We ran r2SCAN+U on Ag3F7Ni2 (C2/m) and found that its average volume per atom is 13.1 A^3/atom.
We ran r²SCAN on Ti3Ga (Pm-3m) and found that its enthalpy of formation is -0.33 eV per atom.
As measured, K3CoF6 (cubic, Fm-3m) has a density of 3.11 g/cm³. We ran r2SCAN+U on tripotassium hexafluorocobaltate (I4/m) (without spin polarization) and found that its density is 3.11 g/cm3.
We ran r2SCAN with independent particles and G0W0's gap, where absorption reaches 1 per μm on Li4O6TiZr (C2) (gap: G0W0, wavelength: 589, thickness: 500) (remark: 0.39 eV above the gap) and found that its photon energy at which the absorption coefficient reaches 1 μm⁻¹ is 5.62 eV.
Experiment gives CoPt (L1_0, P4/mmm) a saturation magnetisation of 1.01 T. Experiment gives CoPt (P4/mmm) an ordered moment of 1.7 μB (for Co, on a powder). When CoPt (I41/amd) is calculated with GGA-PBE, the largest atom-resolved magnetic moment is 1.90 Bohr magnetons, the μ_0M is 0.96 T, the magnitude of the spin polarisation of the Fermi-level density of states is 68 % and the energy gain of the FM state over the most stable alternative spin configuration is 115 meV per magnetic atom.
When barium hexafluoropalladate(IV) (R-3) is calculated with r²SCAN, the density is 5.28 g/cm3 and the E_coh is 4.05 eV per atom.
When thallium tetrafluoroaluminate (P4/mmm) is calculated with r²SCAN, the enthalpy of formation is -3.27 eV per atom.
We ran r2SCAN+U+rVV10 on MnO6Pt3 (Cmmm) and found that its average volume per atom is 11.3 A^3/atom.